DFT results

At the HSE level, In3GaPAs3 (space group Cm) (-1% biaxial strain in the (001) plane) shows a calculated band gap of 0.68 eV.

According to r²SCAN+D3(BJ), HfPtSe4 (space group No. 1) (Cm ordering, 67% unlike pairs) has an energy relative to the C2/m ordering of 38.86 meV/atom.

At the GGA-PBEsol level, Cd3STe2 (space group No. 44) ((001) in-plane biaxial strain of -1%) shows a harmonic mean of the directional hole effective masses of 0.146 m0, an elastic strain energy of 0.936 meV/atom and an average of the two in-plane principal stresses (tension taken as positive) of -0.448 GPa.

At the r²SCAN level, Ag3Ga2AlSeS5 (space group P1) shows a cell volume per atom of 21.9 Å3/atom.

At the HSE06+D3(BJ) level, Cu4Sb4Se3STe4 (space group No. 6) shows a calculated band gap of 0.85 eV.

At the HSEsol level, LaCu2Ga2 (space group P4/nmm) shows a calculated band gap of 0.00 eV.

At the PBEsol+SOC level, SmO2 (space group No. 12) shows a net spin moment of 1.65 μB per atom.

According to HSE, BaSrO4 (space group C2/m) has a photon energy at which the absorption coefficient reaches 10 μm⁻¹ of 5.824 eV, a power reflection coefficient at 589 nm of 8.766 %, a real refractive index (589 nm) of 1.841, an extinction coefficient κ (λ = 589 nm) of 0.000, a real refractive index (193 nm) of 2.089 and an extinction coefficient κ (λ = 193 nm) of 0.321.

At the LDA level, MoPt4S6Se4 (space group No. 156) shows a calculated band gap of 0.00 eV.

At the HSE level, Li2SrNb2O7 (space group No. 139) ((001) in-plane biaxial strain of -0.5%) shows a calculated direct band gap of 3.519 eV, an elastic strain energy of 0.695 meV/atom and an average of the two in-plane principal stresses (tension taken as positive) of -1.776 GPa.

At the r²SCAN level, RuRhCo2Al4 (space group I4/mmm) shows an average DOS within approximately ±0.2 eV of the Fermi level of 0.240 states/eV per atom, a GH of 135.5 GPa, an E_Hill of 333.6 GPa, a c11 of 387.9 GPa, a c12 of 104.7 GPa and a c13 of 124.2 GPa.

At the HSE06+D3 level, C12H7NO3 (space group No. 2) (under an applied pressure of 3 GPa) shows a distance from carbon to the furthest atom in its first coordination sphere of 1.437 Å and a volume strain εV of -14.06 %.

According to BEEF-vdW, ordered AlTe0.5Se0.5 (space group No. 156) has a K0 of 18 GPa.

According to RPA@r²SCAN, Ta2Ti2WRu3 (space group No. 99) has an E_f of -0.46 eV atom⁻¹.

According to HSE06+D3(BJ), 2H-NbSe2 (+2% uniaxial strain parallel to [11-20]) has a cell volume per atom of 20.8 Å3/atom. When unstrained NbSe2 (P63/mmc) is measured, the volume is 21.44 Å³/atom (diffraction).

According to GGA-PBEsol, CrCo2Ge (space group No. 123) ((110) in-plane biaxial strain of -1.6%) has a net spin moment of 1.00 μB per atom.

According to r²SCAN, Lu2Mo2C3 (space group C2/m) (+1.5% biaxial strain in the (001) plane) has an average DOS within approximately ±0.2 eV of the Fermi level of 0.308 states/eV per atom, an elastic strain energy of 6.631 meV/atom and an average of the two in-plane principal stresses (tension taken as positive) of 5.219 GPa.

At the MACE-MPA-0 (machine-learned potential) level, TaNi7 (space group No. 187) shows an E_f of -0.13 eV atom⁻¹.

According to GGA-PBEsol, Sr2MnReO6 (space group No. 225) (under an applied pressure of 8 GPa) (remark: doubtful) has a net spin moment of 0.10 μB per atom. Experimentally, Sr2MnReO6 (double perovskite, P21/c) at ambient pressure has a saturation moment per atom of 0.28 μB (4.2 K, at 5 T).

According to HSE06+D3, CClSb (space group No. 107) (under an applied pressure of 1.5 GPa) has a cell volume per atom of 31.5 Å3/atom.

According to r²SCAN, In4Al3P4As3 (space group R3m) (at 0.5 GPa) has a cell volume per atom of 24.3 Å3/atom.

At the r²SCAN+D3(BJ) level, C6H4ClNO2 (space group P-1) (at 1.5 GPa) shows a harmonic mean of the directional hole effective masses of 3.576 m0.

According to r²SCANh, InGaAl3Sb5 (space group No. 8) has a calculated band gap of 1.50 eV.

At the HSE level, Ag2ZnSnSeTe3 (space group No. 8) shows a calculated band gap of 0.35 eV.